Simulation summary

- TiNbVW (F-43m), (001) in-plane biaxial strain of -1.5%: DFT-r2SCAN atomic volume 15.7 Å³ per atom
- BaCaAuAs (F-43m): DFT-HSE06 calculated band gap 0.78 eV
- SrCu2Al3 (P6/mmm), lattice parameters set to SrAg2Al3 values: DFT-PBEsol density of states within about 0.2 eV of the Fermi energy 0.338 states/eV per atom, free-carrier plasma energy averaged over all directions 5.207 eV, in-plane Drude plasma frequency 5.087 eV, c-axis Drude plasma frequency 5.437 eV, (ρλ)_avg over directions 15.22 10⁻¹⁶ Ω m², basal-plane ρλ 15.51 10⁻¹⁶ Ω m²
- Cd4Hg2Se2Te3S (C2): DFT-HSE06 Te–neighbour distance averaged over the 4 closest atoms 2.820 Å, S–neighbour distance averaged over the 4 closest atoms 2.592 Å
- YSc5N6 (P-3m1): DFT (LDA) density of states within about 0.4 eV of the Fermi energy 0.048 states/eV per atom
- HfZrN2O (I4mm): DFT-PBEsol bulk modulus B_0 161 GPa
- Ga4Se3S5 (P1), (001) in-plane biaxial strain of -2.4%: DFT (LDA) strain energy 6.061 meV per atom, mean biaxial stress (tension positive) -1.965 GPa
- CaRuRhAs2 (I-4m2): vdW-DF2 (remark: doubtful: it relaxed to a cell whose proportions differ from the given one's by over 8%) calculated band gap 0.00 eV
- Ta5Pt (Cmmm): HSE12s Debye temperature (elastic) 257.8 K
- Cd2Pb2BiAs3 (C2), lattice parameters set to Cd2Sn2BiAs3 values: optB88-vdW density of states within about 0.2 eV of the Fermi energy 0.103 states/eV per atom
- B3PAsSb (Cm): DFT-r2SCAN bulk modulus B_0 135 GPa
- Ta2O5 (Cmmm), at 1.5 GPa: DFT-r2SCAN calculated minimum direct band gap 3.294 eV; vs experimental value: Ta2O5 (Amm2) at ambient pressure: band gap 4.0 eV (powder, diffuse reflectance)
- Ca2AlBiO6 (I4/m): AK13 electron effective mass m* 0.49 m₀
- Ta2NbMn3Co3Ga3 (Imm2): DFT-PBEsol atomic volume 12.7 Å³ per atom
- PtAl4Ga (P4/mmm): DFT-r2SCAN calculated density 5.847 g/cc, average nearest-neighbour interatomic distance 2.550 Å, unit-cell edge length a 4.194 Å, unit-cell parameter c 6.018 Å, mean bond length between the Ga site and its 8 nearest neighbours 2.629 Å
- LuIn2S4 (Imma): DFT-HSE06 density of states within about 0.4 eV of the Fermi energy 0.271 states/eV per atom
- BeZnSi2Sb2P2 (C2): DFT-PBEsol P–neighbour distance averaged over the 4 closest atoms 2.305 Å, Sb–neighbour distance averaged over the 4 closest atoms 2.509 Å
- hcp Ar (P63/mmc), at 2 GPa: G0W0+BSE E_b (lowest direct exciton) 1.811 eV, energy of the lowest optically active exciton 11.63 eV, refractive index n at 589 nm with electron-hole interaction 1.425; vs experimental value: Ar (solid, Fm-3m) at ambient pressure: exciton binding energy 2.1 eV (Frenkel exciton, gap minus lowest exciton energy), refractive index 1.29 (at 488 nm, 60 K)
- Nb4Rh4Sn3Sb (P-43m), (111) in-plane biaxial strain of +1%: PET-OMat-S (machine-learned potential) strain energy 3.245 meV per atom, mean biaxial stress (tension positive) 2.517 GPa
- WTa2V3C3 (P3m1): DFT-HSE06 ΔH_f -0.56 eV per atom
- CuAgAl2C2O2Cl8 (P1), uniaxially strained by -0.75% along [010]: r2SCAN+D3(BJ) atomic volume 23.6 Å³ per atom
- half-Heusler YNiSb: TPSSh calculated band gap 0.52 eV
- Zr3MoSi2 (Cmmm): DFT-PBEsol atomic volume 17.5 Å³ per atom
- Cu2Al (I4/mmm), lattice parameters set to Au2Al values: DFT-r2SCAN lowest Γ-point phonon frequency excluding acoustic modes (imaginary reported as negative) 80.85 cm-1
- Hf2RuZn (P4/mmm): DFT-PBEsol density of states within about 0.4 eV of the Fermi energy 0.479 states/eV per atom
- CsNa2TaS4 (I-42m): DFT-PBEsol total (electronic + ionic) dielectric constant 7.6
- Cd5Se3Te2 (R3m), +1.5% uniaxial strain along [0001]: MACE-MPA-0 (machine-learned potential) (remark: without LO-TO splitting) top zone-centre optical mode 176 cm-1
- AgLiIn2Se4 (I-4), lattice parameters set to NaLiIn2Se4 values: DFT-r2SCAN calculated minimum direct band gap 1.149 eV
- B2CS (I-42d): DFT (LDA) electron effective mass m* 0.36 m₀
- CaPtAs2O8 (C2/m), (001) in-plane biaxial strain of +2%: DFT-HSE06 calculated minimum direct band gap 3.401 eV, strain energy 4.638 meV per atom, mean biaxial stress (tension positive) 2.842 GPa
- Sc2FeRuIn2 (Amm2), uniaxially strained by +1.2% along [100]: r2SCAN+rVV10 atomic volume 17.6 Å³ per atom
- Hf2MoPd (P4/mmm): DFT-HSE06 ΔH_f -0.49 eV per atom